Formula  Symmetry  Case  Functional  Remark  Result  measured
LaBiAl<sub>2</sub>O<sub>6</sub>  I-42m  -1.5% axial strain in the [001] direction  r²SCAN  -  energy relative to the unstrained cell 2.056 meV/atom; uniaxial stress, positive in tension -3.952 GPa  -
YAgSeTe  R3m  -  PBE+D3(BJ)  -  mean electron mass 0.73 m_e  -
VCoSi  Pnma  -  GGA-PBE  -  volume 12.1 Å³/atom  volume = 12.23 Å³/atom (293 K, diffraction)
RhNi<sub>2</sub>Cu  Cmmm  -  GGA-PBEsol  doubtful  spin polarisation near the Fermi level -14.87 %  -
LuTaO<sub>4</sub> (lutetium orthotantalate)  P-4m2  P = 4.5 GPa  GGA-PBEsol  -  volume 10.6 Å³/atom  LuTaO4 (P2/c) at ambient pressure: volume = 11.92 Å³/atom (diffraction)
Li<sub>2</sub>PNO<sub>2</sub>  Cmc2<sub>1</sub>  (010) biaxial strain, ε = +1%  GGA-PBEsol  -  energy relative to the unstrained cell 0.954 meV/atom; mean in-plane stress, positive in tension 2.010 GPa  -
MoTiS<sub>4</sub>  Cmmm  -  PET-OMAD-S (machine-learned potential)  -  energy of formation -0.89 eV/atom  -
GaBNSb  Pmm2  P = 1.5 GPa  rev-vdW-DF2  -  longest distance from Sb to its first shell of neighbours 2.681 Å; change in volume -4.470 %  -
H<sub>4</sub>MnO<sub>2</sub>BrCl  Cm  +1.5% axial strain in the [010] direction  r²SCAN  doubtful  hole mass (harmonic mean over directions) 1.844 m_e  -
Cr<sub>3</sub>MnAs<sub>4</sub>  P2/m  -  GGA-PBEsol  -  energy of formation -0.17 eV/atom  -
tetragonal As1 Br1 Na4  I4/mmm  (001) biaxial strain, ε = -1%  SCAN  -  calculated smallest direct gap 0.200 eV  -
Co2Al13Cd  Amm2  +0.5% biaxial strain in the (001) plane  GGA-PBE  -  lattice constant a 8.591 Å; lattice constant b 5.308 Å; lattice constant c 11.65 Å; density 3.631 g/cm³; mean distance to the nearest neighbour 2.547 Å; shortest distance from Co to its first shell of neighbours 2.423 Å  -